Computed values

At the HSE06 level, the (101) surface plane of ordered Ta0.1Nb0.9 (space group P4/mmm, no. 123) (film 6.4 angstroms in thickness) (remark: doubtful: it includes the strain energy of another functional's geometry) shows a γ_surf of 2.61 J/m².

According to PET-OMAD-S (machine-learned potential), GaNb4C3 (space group P6_3/mmc, no. 194) has a G_Hill of 118.1 GPa, a Hill-averaged Young's modulus of 296.4 GPa, a single-crystal elastic constant C11 of 349.0 GPa, a single-crystal elastic constant C12 of 115.9 GPa, a single-crystal elastic constant C13 of 143.0 GPa and a single-crystal elastic constant C33 of 311.8 GPa.

According to HISS, the (100) surface of Mg3Y2Co2 (space group Cmmm) (3.7 Å film) has a calculated band gap of 0.00 eV.

According to HSE06, an Al-on-Hg substitution (site 1 of 2) in InHg2AgS4 (space group Cm, no. 8) (1 out of 8) has a calculated widest gap in the density of states around EF of 0.606 eV and a calculated energy gap between occupied and unoccupied states of 0.000 eV.

At the r2SCAN+D3(BJ) level, a S-on-As substitution in diarsenic tritelluride (space group P-1, no. 2) (1 out of 18) shows a calculated energy gap between occupied and unoccupied states of 0.000 eV.

According to MACE-MPA-0 (machine-learned potential), Al8AuCu3Ca (space group C2/m, no. 12) (remark: doubtful: the cell and its end members may not have kept one structure) has a mixing enthalpy with respect to I4/mmm CaCu4Al8 and I4/mmm CaAu4Al8 of -6.969 meV atom⁻¹.

At the TM level, the (0001) surface plane of Au2Pt (space group P-3m1, no. 164) (film 14.1 angstroms in thickness) (remark: doubtful: it includes the strain energy of another functional's geometry) shows a γ_surf of 1.31 J/m².

At the r2SCAN level, a neutral Ru vacancy defect in RuMo3 (space group Pm-3n, no. 223) (supercell of 32 atoms) shows an average DOS within approximately ±0.4 eV of the Fermi level of 1.010 states/eV per atom.

At the PBEsol level, Y3Au2Al (space group P4/mmm) shows an average DOS within approximately ±0.4 eV of the Fermi level of 0.637 states/eV per atom, a G_Hill of 34.98 GPa, a Hill-averaged Young's modulus of 92.23 GPa, a single-crystal elastic constant C11 of 119.7 GPa, a single-crystal elastic constant C12 of 66.31 GPa and a single-crystal elastic constant C13 of 68.99 GPa.

At the r2SCAN level, MgSc4C2S (space group P-6m2) shows a cell volume per atom of 17.6 Å3/atom.

At the HSE06 level, the (100) surface plane of In3P2As (space group C2, no. 5) (film 12.6 angstroms in thickness) shows a calculated band gap of 1.59 eV.

According to HSE06, a Sb-on-Cr substitution in CrTa2 (space group I4/mmm, no. 139) (1 out of 9) has a substitutional energy of -1.10 eV.

At the LDA level, ordered ScSbSe1.5S1.5 (space group Pm, no. 6) (remark: doubtful: it includes the strain energy of another functional's geometry) shows a formation energy per atom of -1.06 eV/atom.

According to PBEsol, the (100) surface of La2Cu2O5 (space group C2/m) (12.2 Å film) has an average DOS within approximately ±0.2 eV of the Fermi level of 0.276 states/eV per atom.

At the r2SCAN level, a Tl-on-Ga substitution in AlGaPdLa (space group R3m, no. 160) (1 out of 8) shows an a-axis length of 4.293 Å, a length of lattice vector c of 16.58 Å, a mean distance between the dopant and its 6 nearest neighbours of 2.895 Å and a change in average atomic volume of 1.320 %.

According to LDA, ordered Mg0.5Hg0.5S (space group Cm, no. 8) has a formation energy per atom of -0.96 eV/atom.

At the PBEsol level, the (11-20) surface plane of ordered Rb0.5Na0.5PbAs (space group P3m1, no. 156) (film 10.7 angstroms in thickness) shows an electron affinity χ of 3.14 eV.

According to HISS, a neutral H vacancy (site 4 of 4) in a sheet of CuC3NH4I (40-atom cell) has an electron affinity χ of 3.83 eV.

At the r2SCAN+rVV10 level, an I-on-S substitution (site 2 of 2) in Mn2LaBaS5 (space group P4/mmm, no. 123) (1 out of 20) (remark: not the ground state) shows a spin polarization near EF of 98.78 %, a M_tot per cell of 37 μ_B and a highest spin moment of any atom of 4.192 μ_B.

According to PBEsol, PbSi4Ge4C (space group P1, no. 1) (remark: doubtful: the k-mesh, or the interpolation on it, may be too coarse) has an a-axis length of 3.781 Å and a cell parameter along the b axis of 5.481 Å.

According to HSE06, the (100) surface plane of Cu8Ti (space group I4/mmm, no. 139) (film 7.7 angstroms in thickness) has an average DOS within approximately ±0.2 eV of the Fermi level of 0.440 states/eV per atom.

According to TASK, Na2SnCl4 (space group Cmmm) has a calculated band gap of 4.27 eV.

According to PET-OMAD-S (machine-learned potential), BaMgAl (space group P4/nmm) has a cell volume per atom of 31.2 Å3/atom.

At the HSE12s level, a Cl-on-C substitution (site 1 of 2) in AlTa4C3 MAX phase (dopant: Cl, 16.7%) shows an average DOS within approximately ±0.4 eV of the Fermi level of 0.323 states/eV per atom.

At the HSE06 level, As substituting for Te (4-fold site) in AuInTe2 (space group P21) (1 in 16) shows a calculated widest gap in the density of states around EF of 0.352 eV and a calculated energy gap between occupied and unoccupied states of 0.000 eV.

At the r2SCAN level, a neutral Pd vacancy defect in PdZrSb (space group Pnma, no. 62) (24 atoms per supercell, pure elements as reference) shows a defect formation enthalpy ΔHf of 0.81 eV.

Experimentally, undoped CuGa0.5Al0.5O2 (alloy, R-3m) has a band gap of 2.84 eV (optical absorption). At the mBJ level, a Si-on-Ga substitution in ordered CuGa0.5Al0.5O2 (space group P-3m1, no. 164) (1 out of 4) shows a calculated widest gap in the density of states around EF of 1.352 eV and a calculated energy gap between occupied and unoccupied states of 0.000 eV.

At the r2SCAN+D3(BJ)+SOC level, a neutral Ag vacancy defect in Ag2Pt3 (space group R-3m, no. 166) (supercell of 35 atoms) shows an average DOS within approximately ±0.4 eV of the Fermi level of 0.759 states/eV per atom.

According to HSE06, Tl2PdBr5Cl (space group I4mm, no. 107) has a formation energy per atom of -0.69 eV/atom.

According to r2SCAN+rVV10, the (110) surface plane of PdCo4Hf5 (space group P4/mmm, no. 123) (film 8.8 angstroms in thickness) has a work function Φ of 4.11 eV.

At the MN15-L level, FeNa2Se2 (space group Ibam, no. 72) (remark: not the ground state) shows a highest spin moment of any atom of 3.520 μ_B.

At the HSE06 level, a Fe-on-Cu substitution in CuSbTe (space group Pnma, no. 62) (1 out of 8) shows a calculated widest gap in the density of states around EF of 0.410 eV, a calculated energy gap between occupied and unoccupied states of 0.410 eV, a M_tot per cell of 3 μ_B and a highest spin moment of any atom of 3.005 μ_B.